- TaCrN₂ (No. 25), lattice parameters set to TaWN₂ values: RPBE mean density of states in a window of roughly ±0.2 eV centred on EF 0.497 states/eV per atom, mean magnitude of the group velocity on the Fermi surface 1.877 10⁵ m/s, near-EF spin polarization 77.67 %, largest local spin magnetic moment μ_spin 1.184 Bohr magnetons
- Co3NiSi4 (P21), +3% biaxial strain in the (100) plane: r²SCAN (remark: doubtful: the average over energy may be far from the value at the Fermi level itself, and can even change the other way) mean density of states in a window of roughly ±0.4 eV centred on EF 0.373 states/eV per atom
- Cs₂CuAsI₆ (No. 225): PBEsol formation enthalpy -1.0 eV atom⁻¹
- Hf₂ZrRuN₄ (No. 47), (001) in-plane biaxial strain of +1.6%: revTPSS mean density of states in a window of roughly ±0.2 eV centred on EF 0.339 states/eV per atom
- ZrW₃TiC₅ (No. 160), (0001) in-plane biaxial strain of +2.4%: PBEsol strain along the (0001) plane normal -2.026 %
- BaSrTi2O6 (Fm-3m): GW (G0W0@PBE) computed band gap 3.3 eV [experimental value: Ba0.5Sr0.5TiO3 (alloy, Pm-3m): optical gap 3.96 eV (film)]
- cubic sodium magnesium fluoride: HSE06@PBE computed band gap 8.1 eV
- Li₇BiO₆ (No. 146), lattice parameters set to Li₇TaO₆ values: r²SCAN computed band gap 2.8 eV
- TaAs (I41md): r²SCAN polycrystalline shear modulus in the Voigt-Reuss-Hill approximation 99.94 GPa, E_Hill 254.4 GPa, c11 308.6 GPa, c12 157.3 GPa, c13 126.6 GPa, c33 257.2 GPa
- Y₆ScInN₈ (No. 12), uniaxially strained by +1.5% along [100]: SevenNet-0 (machine-learned potential) volume 14 Å³ per atom
- tetragonal BaTiO3 (P4mm): rigid-ion Morse (force field) (remark: doubtful; without LO-TO splitting) highest-frequency Γ mode without LO–TO splitting 644 1/cm [experimental value: highest zone-centre phonon 520 cm⁻¹ (tetragonal perovskite, powder, 300 K, Raman spectroscopy)]
- GaScB2N4 (Cm): PBEsol volume 9 Å³ per atom
- ordered NbAs₀.₂₅P₀.₇₅ (No. 5), +1.6% biaxial strain in (001), no Poisson relaxation: PBEsol (remark: doubtful) mean density of states in a window of roughly ±0.2 eV centred on EF 0.126 states/eV per atom
- rock-salt tin telluride, (001) in-plane biaxial strain of +2%: WC elastic strain energy 10.42 meV/atom, average in-plane stress (tensile positive) 2.484 GPa
- In₃Na₅O₄ (No. 25): SevenNet-l3i5 (machine-learned potential) (remark: without LO-TO splitting) highest-frequency Γ mode without LO–TO splitting 418 1/cm
- TiSnS₃Se (No. 156), (0001) in-plane biaxial strain of +1.6%: HSE06 (remark: doubtful: the step to a band edge, which was taken from another method's bands, may not hold here) computed lowest direct bandgap 0.974 eV